DFT results

| crystal | space group | system | method | remark | result | expt. |
|---|---|---|---|---|---|---|
| TaHfSe4 | P2/m | - | PBE+D3(BJ) | - | cell volume per atom 22.3 Å³ per atom | - |
| VO2(B) | C2/m | - | DFT-PBE | - | average V-site bond length (first coordination sphere) 1.922 Å | - |
| rhombohedral zinc metasilicate | R32 | [0001] axis strained uniaxially by -3% | DFT (r2SCAN) | - | calculated bandgap 4.06 eV | - |
| orthorhombic Al$_{2}$Ga$_{2}$N$_{3}$P | Pmm2 | - | PET-OMAD-S (machine-learned potential) | - | modulus of rigidity (Hill average) 74.32 GPa; VRH-averaged elastic modulus E 191.3 GPa | - |
| rutile tin dioxide | - | [001] axis strained uniaxially by -3% | DFT-PBEsol | without LO-TO splitting | ω$_{max}$(Γ) 740 cm-1 | unstrained SnO2 (rutile, P42/mnm): highest zone-centre phonon = 779.2 cm⁻¹ (powder, Raman) |
| cubic CdIn$_{4}$MgTe$_{8}$ | F-43m | - | DFT (r2SCAN) | - | cell volume per atom 33.3 Å³ per atom | - |
| orthorhombic Mg$_{3}$SeTe$_{2}$ | C222 | - | DFT-PBE | - | cell volume per atom 28.1 Å³ per atom | - |
| tetragonal CdTe$_{2}$Zn | P-4m2 | - | PBEsol+SOC | - | calculated lowest direct bandgap 0.549 eV | - |
| half-Heusler AsCoTi | - | at 5 gigapascals | DFT-PBEsol | - | static ε$_{r}$ 28.2 | - |
| hexagonal CGa | P6$_{3}$/mmc | - | LAK | - | cell volume per atom 12.9 Å³ per atom | - |
| MoSeTe | R3m | +4.5% shear strain between [1-100] and [11-20] | vdW-DF2 | - | ΔE vs. the undeformed cell 6.700 meV/atom; τ 1.804 GPa | - |
| triclinic Pt$_{2}$SeTe$_{3}$ | P1 | - | rev-vdW-DF2 | - | electronic DOS in a window of about ±0.4 eV centered on the Fermi energy 0.356 states/eV per atom | - |